[r2SCAN+rVV10] Sc2HfSe4 [Cmmm]: shear elastic modulus = 47 GPa, Young's modulus = 116 GPa
[r2SCAN, from the optical spectrum] In3Si23 [No. 223]: Drude plasma energy ħω_p = 2.32 eV
[r2SCAN+rVV10] Zn5SeS4 [I-4]: bulk modulus K = 78 GPa
[r2SCAN+rVV10] La4IrSe3 [No. 166]: second-highest principal plasma energy divided by the highest = 1, integrated solar absorptance A_sol of an optically flat surface = 58 %, visible light transmittance of a film 10 nm thick = 64 %, −Re(ε)/Im(ε) at a wavelength of 633 nm = 0.00, reflectance (633 nm) = 15 %, difference in reflectivity between polarization directions at a wavelength of 633 nm = 5 points
[DFT (PBEsol)] La8Ge5Te [No. 82], wavelength: 633, thickness: 10: minimum plasma frequency over polarization directions = 1.77 eV, second-highest principal plasma energy divided by the highest = 0.91, reflectance (633 nm) = 47 %, −Re(ε)/Im(ε) at a wavelength of 633 nm = 0.00, lightness L* = 75, red–green coordinate a* = -1
[r2SCAN+U+rVV10] CrBr3 [P63/mcm]: max. atomic moment = 2.85 μ_B, magnetisation μ0M = 0.00 T, energy by which FM order is favored over the best competing order = -33 meV per magnetic atom; vs lab value: CrBr3 (BiI3 type, R-3): saturation magnetisation = 0.339 T; CrBr3 (rhombohedral BiI3 type, R-3): ordered moment = 2.83 μB (for Cr, polarized neutron diffraction)
[ensemble Monte Carlo (on r2SCAN's valleys corrected by HSE06)] AuGaTe2 [No. 72], bands: hse06, direction: fastest, kelvin: 300, field: 100, length: 50: peak drift velocity vp of electrons = 0.85 10⁷ cm/s, E-field to attain 90% of max. electron velocity = 8.9 kV/cm, electric field at peak electron drift velocity = 13 kV/cm, electron velocity roll-off from the peak field Ep to 2E_p = 21 %, electron v_avg from x = 0 to 50 nm under an applied field of 100 kV/cm = 2.09 10⁷ cm/s, μe along the field (Monte Carlo) = 1200 cm² V⁻¹ s⁻¹
[r2SCAN, with independent particles] YCu3Ru4O12 [Im-3]: imaginary refractive index k of the film at 193 nm = 0.97, thin-film refractive index (n) at λ = 193 nm = 2.06
[the Boltzmann equation for a metal (on r2SCAN's electron-phonon coupling, with PBEsol's spin-orbit correction)] BaPd2Sn [Pmmn]: electron λ_mfp (300 K, r2SCAN, any SOC correction applied) = 7.7 nm, intrinsic (phonon-limited) resistivity ρ at 300 K = 34.46 μΩ cm, line resistivity at 8 nm linewidth and 300 K (square cross-section, r2SCAN with any spin-orbit coupling correction) = 30.7 μΩ cm, electron Drude lifetime τD at T = 300 K from r2SCAN, with spin–orbit correction if any = 9.1 fs, resistivity anisotropy ρ_max/ρ_min (r2SCAN, with any spin-orbit correction) = 42.15, phonon-limited resistivity at 300 K along the most conductive direction (r2SCAN, with any spin-orbit correction) = 21.43 μΩ cm
[r2SCAN meta-GGA] MgPdAu4 [No. 12], (13-1) face: WF = 4.77 eV
[r2SCAN meta-GGA] half-Heusler TaCoSn [F-43m], (210) surface, no spin: surface energy σ = 2.61 J m-2
[r2SCAN+rVV10] MgPt7 [No. 225]: magnetic moment = 0.00 μB/atom